Computed values

compound & space group & system & method & remark & calculated smallest direct gap [eV] & experiment \\
\hline
monoclinic LuNbO$_4$ (lutetium niobium oxide) & P2/c, #13 & - & HSE06@PBE & - & 5.682 & - \\
Ba2ZrHfO6 & P4/mmm & - & GW (G0W0@PBE) & - & 4.842 & - \\
orthorhombic AlB$_2$N$_3$ & Fmm2, #42 & - & HSE06@PBE & - & 4.933 & - \\
tetragonal SnZnO$_2$ (tin zinc oxide) & P4mm, #99 & at a pressure of 6 GPa & rVV10 & - & 1.357 & - \\
monoclinic ordered GeSe$_{0.375}$Te$_{0.625}$ & Cm, #8 & under biaxial strain of -1.5% in the (001) plane & LDA & - & 0.503 & - \\
corundum-type In$_2$O$_3$ & R$\bar{3}$c, #167 & under uniaxial strain of -1.5% in the [0001] direction & GGA-PBE & - & 1.313 & unstrained In2O3 (Ia-3): band gap = 2.7 eV \\
monoclinic ordered RuGe$_{0.5}$Si$_{0.5}$ & P2$_1$, #4 & - & HSE06@PBE & doubtful: the step to a band edge, which was taken from another method's bands, may not hold here & 0.348 & RuGe0.5Si0.5 (alloy, P213): band gap = 0.2 eV (electrical transport) \\
tetragonal ZrSiO$_4$ & P$\bar{4}$2$_1$m, #113 & at a pressure of 2.5 GPa & r²SCAN+rVV10 & - & 3.190 & - \\